When GdPtZn2Ga2 (Cmcm) is calculated with r2SCAN+rVV10, the volume per atom is 17.6 Å³ per atom.

We ran r²SCAN on C15 TaCo2 and found that its volume per atom is 12.8 Å³ per atom. When it is measured, the volume is 12.59 Å³/atom (diffraction).

We ran GGA-PBE on Nb6AlSn (Pm-3) and found that its volume per atom is 18.2 Å³ per atom.

We ran r2SCAN+rVV10 on Ta3As2Te2 (R-3m) and found that its volume per atom is 21.2 Å³ per atom.